Simulation summary

revTPSS predicts that beta-GaNi ((110) biaxial strain, ε = -1%) has a volume of 11.6 Å³/atom. Measurements on unstrained GaNi (Pm-3m) find a volume of 12.02 Å³/atom (diffraction). MACE-MPA-0 (machine-learned potential) gives La2OSb2Tl2 (space group Imm2) a volume of 29.0 Å³/atom. WC gives Al2LaO6Sc (space group Imm2) a directionally averaged hole effective mass (harmonic mean) of 1.091 m₀. rev-vdW-DF2 gives NbO6Sr2Ti (space group P4/mmm) (+4.5% (100) biaxial strain, out-of-plane dimension fixed) a theoretical band gap of 0.00 eV.